r2SCANh gives Ni$_{27}$MnO$_{28}$ (C2/m) a volume of 9 Å³ per atom.

r2SCAN meta-GGA predicts that cubic perovskite BaZrO$_3$ has a volume of 15 Å³ per atom. Experiment gives it a volume of 14.73 Å³/atom (diffraction).

r2SCAN meta-GGA predicts that CaIrAl$_2$ (Cmcm) has a volume of 20 Å³ per atom.

r2SCAN+rVV10 predicts that CdTe$_2$ (Pa$\bar{3}$) has a volume of 31 Å³ per atom.

r2SCAN meta-GGA gives KAlTaO$_3$F$_3$ (Ima2) a volume of 14 Å³ per atom.

r2SCAN+rVV10 gives AgMgAlS$_3$ (C222$_1$) a volume of 22 Å³ per atom.

r2SCAN meta-GGA predicts that CuSCN (P6$_3$mc) has a volume of 17 Å³ per atom. As measured, CuSCN (Pbca) has a volume of 16.53 Å³/atom (diffraction).

r2SCAN+rVV10 predicts that Sr$_3$Cl$_2$F$_4$ (Amm2) has a volume of 18 Å³ per atom.

DFT (PBEsol) predicts that ordered ScAs$_{0.5}$P$_{0.5}$ (R$\bar{3}$m) has a volume of 19 Å³ per atom.

r2SCAN+U predicts that Mg$_8$TiMo$_{15}$O$_{32}$ (C2/m) has a volume of 12 Å³ per atom.

r2SCAN meta-GGA gives MgSi2O5 (Pbcn) a volume of 12 Å³ per atom.

r2SCAN meta-GGA predicts that Li2MgO2 (P-3m1) has a volume of 8 Å³ per atom.

r2SCAN meta-GGA predicts that Zn$_6$SnO$_8$ (Fm$\bar{3}$m) has a volume of 11 Å³ per atom.

r2SCAN meta-GGA gives RbY$_{12}$Ge$_{10}$Te$_2$ (Cmmm) a volume of 25 Å³ per atom.

r2SCAN meta-GGA predicts that Be4BPS4 (Pmn21) has a volume of 14 Å³ per atom.

r2SCAN meta-GGA predicts that SrCe$_6$O$_{12}$ (R$\bar{3}$) has a volume of 15 Å³ per atom.

r2SCAN+U predicts that KFeSi3O8 (P-1) has a volume of 15 Å³ per atom.

r2SCAN meta-GGA gives ordered Hf$_{0.875}$Ti$_{0.125}$O$_2$ (P1) a volume of 11 Å³ per atom.

DFT (PBEsol) gives Tl$_2$Sc$_6$Sb$_3$Te$_6$ (P$\bar{3}$1m) a volume of 29 Å³ per atom.

r2SCAN meta-GGA predicts that CoRuAu (P3m1) has a volume of 14 Å³ per atom.

r2SCAN meta-GGA gives PbAs$_2$O$_6$ (P6$_3$/mcm) a volume of 13 Å³ per atom.

r2SCAN meta-GGA gives NiPt$_4$Sb$_4$ (P6$_3$/mmc) a volume of 19 Å³ per atom.

r2SCAN+rVV10 predicts that Mg$_2$Sc$_2$SbN$_5$ (P$\bar{1}$) has a volume of 11 Å³ per atom.

r2SCAN+rVV10 predicts that HfTa$_3$Sn$_2$C$_3$ (P3m1) has a volume of 15 Å³ per atom.